DFT results

According to SevenNet-0 (machine-learned potential), Co1 Ni1 Ru1 Si6 (I4mm) has a softest optical mode frequency at q = 0 (negative if unstable) of 58.24 cm⁻¹. Experiment gives unstrained NiSi (Pnma) a band gap of 0 eV (metallic, no gap). According to WC, nickel monosilicide (Pmmn) (uniaxial strain ∥ [010]: +0.5%) has a calculated energy band gap of 0.00 eV. According to DFT-r2SCAN, ordered GaP0.75As0.25 (Amm2) (6 GPa) has a directional harmonic mean hole mass ⟨1/mh*⟩⁻¹ of 0.216 mₑ. According to r2SCAN+rVV10, Ga3PSb2 (I-4m2) has a calculated energy band gap of 0.46 eV. According to MS2, a freestanding sheet of In6 S1 Se5 (biaxial in-plane strain ε = +1%) (remark: doubtful) has a directional harmonic mean hole mass ⟨1/mh*⟩⁻¹ of 3.261 mₑ. According to DFT-PBE, Mn6AuAlC2 (P4/mmm) has a V/N of 11.6 Å³/atom. Experimentally, BaCu2SnSe4 (Ama2) has a = 11.101 Å (single crystal, 296 K, single-crystal X-ray diffraction, on the paper's own axes). Experimentally, unstrained BaCu2SnSe4 (orthorhombic, Ama2) has a density of 5.501 g/cm³ (calculated from X-ray cell). At the DFT-PBE level, CBTSe (Ama2) ((001) plane strained biaxially by -1%) shows a lattice constant a of 11.12 Å, a lattice parameter b of 11.34 Å, a cell length c of 6.897 Å, a mass per unit volume of 5.342 g/cm3, a ⟨dNN⟩ of 2.590 Å and a smallest first-neighbour distance of tin of 2.593 Å. According to PBE+D3(BJ), ordered MoS1.5Se0.5 (P3m1) ((0001) plane strained biaxially by +1.5%) has an out-of-plane strain normal to (0001) of -0.516 %. At the DFT-r2SCAN level, N3 Nb1 Ti2 (Pmmm) (shear strain of +0.75% between the [001] and [010] directions) shows a ⟨dNN⟩ of 2.137 Å, a smallest first-neighbour distance of nitrogen of 2.098 Å and a distance from N to its farthest first-shell neighbor of 2.177 Å. According to EAM (force field), Al1 Co2 Cu2 (Imm2) (uniaxial strain ∥ [100]: -0.5%) (remark: doubtful: it relaxed to a cell whose proportions differ from the given one's by over 8%) has a V/N of 12.5 Å³/atom. According to PET-OMAD-S (machine-learned potential), Ag6 Ga1 Sb1 (Pmm2) (remark: without LO-TO splitting) has a highest optical phonon frequency at Γ of 164 cm⁻¹. At the rev-vdW-DF2 level, Ge1 S4 Sb2 (R-3m) shows an E_f of -0.14 eV atom⁻¹.